crystal  symmetry  system  experimental value  functional  remark  result
Pd5MgTe  P4/mmm  -  -  DFT (r2SCAN)  -  resistivity from phonons at 300 K (in the basal plane) 26.10 μΩ cm; resistivity from phonons at 300 K (along c) 16.44 μΩ cm; electron-phonon coupling constant λ 0.241; electrons' mean free path at 300 K 13.57 nm
NBrCl  P-1  +1.6% biaxial strain parallel to (100)  -  rVV10  -  lowest optical phonon at the zone centre (negative if imaginary) 37.55 cm⁻¹
KAlSnO4  I-4  -  -  SOGGA11  -  volume 19.8 Å³/atom
HfO2  Pca21  P = 2.5 GPa  HfO2 (monoclinic, P21/c) at ambient pressure: smallest direct gap 5.61 eV (powder, 300 K, diffuse reflectance)  DFT (r2SCAN)  -  computed smallest direct gap 5.185 eV
InGa2Al2P5  Imm2  -  -  DFT (LDA)  -  hole mass (harmonic mean over directions) 0.262 m_e
In2B5P3As4  R3m  -  -  hybrid DFT (HSE06)  doubtful: it includes the strain energy of another functional's geometry  energy of formation 0.04 eV/atom
AlZnNb4N2  P-6m2  -  -  HSEsol  -  computed band gap 0.00 eV
Al2BNP2  Cm  -  -  DFT-PBEsol  -  bulk modulus 134 GPa